First-principles data

[DFT (PBEsol)] In2S3 (R-3): computed minimum direct band gap = 0.621 eV [experimental value: In2S3 (β, I41/amd): smallest direct gap = 2.03 eV (300 K, optical)]
[DSH] rhombohedral Ba2BiTaO6, under an applied pressure of 5 GPa: computed minimum direct band gap = 4.224 eV [experimental value: Ba2BiTaO6 (R-3): band gap = 3.2 eV (film, 40 nm, optical absorption)]
[DD-r2SCANH] Ag2Ga2SSe3 (C2), +1.6% biaxial strain parallel to (001), zero out-of-plane strain: computed minimum direct band gap = 1.699 eV
[HSE06 hybrid DFT] BaPbZr2O6 (Imm2): computed minimum direct band gap = 5.091 eV
[HSE06 hybrid DFT] InGa2N3 (Imm2): computed minimum direct band gap = 1.896 eV
[HSE06 hybrid DFT] InGa5As6 (P3m1), keeping the InGa5P6 lattice: computed minimum direct band gap = 1.250 eV
[mTASK] Ra2MgCaSe4 (P2/m): computed minimum direct band gap = 3.805 eV
[HSE06 hybrid DFT] Rb2CsKAg4Te4 (C2/m): computed minimum direct band gap = 1.292 eV
[DFT (PBEsol)] MgScAlS4 (Imma): computed minimum direct band gap = 0.969 eV
[HSE06 hybrid DFT] GaAl2As2Sb (I-4m2): computed minimum direct band gap = 1.706 eV
[mBJ] LiScNiSi (F-43m), +2.4% biaxial strain in the (001) plane: computed minimum direct band gap = 0.969 eV
[GW (G0W0 from r2SCAN)] Ga2BiSbSe4Te2 (Cm), keeping the In2BiSbSe4Te2 lattice (remark: doubtful: the gap is so narrow that the bands may be crossed or inverted): computed minimum direct band gap = 0.253 eV
[GW (G0W0 from PBE)] CdGa4P4Se (R3m), under uniaxial strain of +0.5% in the [0001] direction: computed minimum direct band gap = 2.045 eV
[HSE06 hybrid DFT] CdBeSSe (P3m1): computed minimum direct band gap = 1.840 eV
[r2SCAN50+SOC] AgMg2GaO4 (I-42m): computed minimum direct band gap = 6.139 eV
[evGW@r2SCAN] BSCl (P2_1/m): computed minimum direct band gap = 5.116 eV
[rev-vdW-DF2] SnPb3F4Br4 (Cm), under uniaxial strain of +1.6% in the [010] direction: computed minimum direct band gap = 2.488 eV
[DFT-LDA] beta-KrF2: computed minimum direct band gap = 2.910 eV
[TM] SrSe (R3m), keeping the SrS lattice: computed minimum direct band gap = 2.659 eV [experimental value: unstrained SrSe (NaCl type, Fm-3m): smallest direct gap = 4.47 eV (single crystal, 2 K, direct gap at X point)]
[HSE06 hybrid DFT] Ac3O4Br (P4/mmm): computed minimum direct band gap = 3.791 eV
[HSE06 hybrid DFT] BaZrS3 (Cmmm): computed minimum direct band gap = 1.425 eV [experimental value: BaZrS3 (Pnma): band gap = 1.78 eV (powder, diffuse reflectance)]
[r2SCAN+D3(BJ)] MgVPO2F8 (Cm): computed minimum direct band gap = 2.502 eV
[HSEsol] HgCdTe2 (P3m1), keeping the PbCdTe2 lattice: computed minimum direct band gap = 0.358 eV
[r2SCAN meta-GGA] BaMg2Bi2 (I4/mmm): computed minimum direct band gap = 0.719 eV
[DD-r2SCANH] ScAgSeTe (R-3m), at 1.5 GPa: computed minimum direct band gap = 1.990 eV
[HSE06 hybrid DFT] Mg3N2 (R-3c), under an applied pressure of 8 GPa: computed minimum direct band gap = 2.705 eV [experimental value: Mg3N2 (anti-bixbyite, Ia-3) at ambient pressure: band gap = 2.8 eV]
[HSE06 hybrid DFT] CsRbNa2Ti2O6 (Amm2): computed minimum direct band gap = 5.242 eV
[DFT (PBEsol)] RbYTe2 (R3m), on the lattice of CsYTe2: computed minimum direct band gap = 1.655 eV
[HSE06 hybrid DFT] Mg6SO3Se2 (P1), at 3 GPa: computed minimum direct band gap = 3.922 eV
[revTPSS] In3Ga2As5 (R3m), +3% biaxial strain in the (0001) plane (remark: doubtful: the gap is so narrow that the bands may be crossed or inverted): computed minimum direct band gap = 0.179 eV
[r2SCAN meta-GGA] NaSbTe2 (P4mm): computed minimum direct band gap = 0.215 eV [experimental value: NaSbTe2 (alloy, Fm-3m): band gap = 0.47 eV]
[optB88-vdW] GeCl3 (R-3), keeping the SiCl3 lattice: computed minimum direct band gap = 3.151 eV